Calculated properties

We ran r²SCAN on an ultrathin sheet of SnNbS₄ and found that its work function is 5.8 eV.

When a neutral tellurium self-interstitial in TeSe₅ in P1, no. 1 (30-atom cell, Te-rich) is calculated with GGA-PBEsol, the formation energy is 2.0 eV.

We ran CHGNet 0.3.0 (machine-learned potential) on NiFeB₂ in Amm2, no. 38 and found that its volume is 8 Å³/atom.

When the neutral molybdenum vacancy in WMoTe₄ in P1̄, no. 2 (24-atom cell, from the pure elements) is calculated with PET-OMat-S (machine-learned potential) (remark: doubtful: it includes the strain energy of another functional's geometry), the formation energy is 2.9 eV.

When BiSbSeTe₂ in R3m, no. 160 is calculated with PBE+D3(BJ), the formation energy is -0.2 eV/atom.

We ran GGA-PBEsol on neutral germanium on the magnesium site in MgGeO₃ in C2/m, no. 12 (30-atom cell) and found that its mean outward shift of the defect site's first shell of neighbours is 0.051 Å and its largest shift of a host atom is 0.182 Å.

When SnAgLi₂ in Fm3̄m, no. 225 is calculated with GGA-PBEsol, the density of states within about 0.2 eV of the Fermi level is 0.268 states/eV per atom and the mean Fermi velocity is 11.20 10⁵ m/s.

When Cr₃Ag₂SeS₅Te in P3, no. 143 is calculated with GGA-PBEsol, the computed band gap is 0.0 eV.

When the neutral lanthanum vacancy in AgLaF₄ in R3̄m, no. 166 (24-atom cell) is calculated with GGA-PBEsol, the mean outward shift of the defect site's first shell of neighbours is 0.436 Å and the largest shift of a host atom is 1.033 Å.

When zinc-blende SiGe in F-43m is calculated with GGA-PBE, the computed band gap is 0.6 eV. When Si0.5Ge0.5 (alloy, amorphous) is measured, the optical gap is 1.43 eV (film, hydrogenated a-Si,Ge:H, about 50 at.% Ge, magnetron sputtered, Tauc plot).

We ran DFT-LDA on a Sn₄PbSe₅(110) slab in I4/mmm, no. 139 (12.0 Å film) and found that its ionization potential is 4.3 eV.

We ran GGA-PBE on nickel at the copper position in Cu₄PtY in F4̄3m, no. 216 (1 in 16) and found that its density of states within about 0.4 eV of the Fermi level is 0.476 states/eV per atom.

When a (10-10) film of MgO (about 14 Å thick) is calculated with GGA-PBEsol, the ionization potential is 5.5 eV.

We ran vdW-DF-cx on TaMoS2Se2 in P3m1 (remark: doubtful) and found that its density of states within about 0.4 eV of the Fermi level is 0.355 states/eV per atom.

When the (11-20) surface of Al2CS in R3m (6.9 Å film) is calculated with GGA-PBEsol, the electron affinity is 3.8 eV.

When Mg2Si in Fm-3m is calculated with DFT-LDA, the shear modulus (Hill average) is 49.28 GPa, the Young's modulus (Hill average) is 114.7 GPa, the elastic constant C11 is 127.9 GPa, the elastic constant C12 is 21.38 GPa, the elastic constant C44 is 46.79 GPa and the Poisson's ratio (Hill average) is 0.164. When it is measured, the shear modulus is 47.6 GPa (single crystal, isotropic average of measured single-crystal elastic constants), the Young's modulus is 110 GPa (resonant ultrasound), the C11 is 121 GPa, the C12 is 22 GPa, the C44 is 46.4 GPa and the Poisson's ratio is 0.18.